Compound	Space group	Case	Theory	Remark	Result	measured
WCoPt	Imm2	-	PBEsol	-	formation energy per atom -0.2 eV atom⁻¹	-
cesium lead tribromide	R$\bar{3}$c	biaxial ε$_∥$ = +3%, (0001) plane	HSE06	without LO-TO splitting	ω$_{max}$(Γ) 146 1/cm	-
ScNaTe$_2$	P$\bar{3}$m1	-	PET-OMat-S (machine-learned potential)	-	VRH shear modulus G 18.52 GPa; modulus of elasticity (Hill average) 46.64 GPa; c$_{11}$ 62.22 GPa; c$_{12}$ 20.23 GPa; c$_{13}$ 17.75 GPa; c$_{33}$ 55.19 GPa	-
Nb3Rh	Pm-3n	-	r2SCAN	-	a-axis lattice constant 5.148 Å; mass per unit volume 9.291 g/cm^3; ⟨d$_{NN}$⟩ 2.650 Å	a = 5.115 Å (diffraction)
Na2In2TeSe3	C2	on the lattice of Ag2In2TeSe3	r2SCAN	-	lowest optical-branch frequency at the BZ center (negative for an imaginary mode) 22.01 1/cm	-
TaIrSi	F$\bar{4}$3m	-	HSE06	-	calculated E$_{gap}$ 1.5 eV	-
Ti$_3$Ru$_2$CoAl$_3$	P$\bar{6}$2m	-	PBEsol	-	mean density of states in a window of roughly ±0.2 eV centred on E$_F$ 0.712 states/eV per atom; VRH shear modulus G 62.19 GPa; modulus of elasticity (Hill average) 166.6 GPa; c$_{11}$ 262.7 GPa; c$_{12}$ 148.1 GPa; c$_{13}$ 127.4 GPa	-
Hf2Zr2CN3	P-3m1	-	r2SCAN	-	mean density of states in a window of roughly ±0.2 eV centred on E$_F$ 0.250 states/eV per atom	-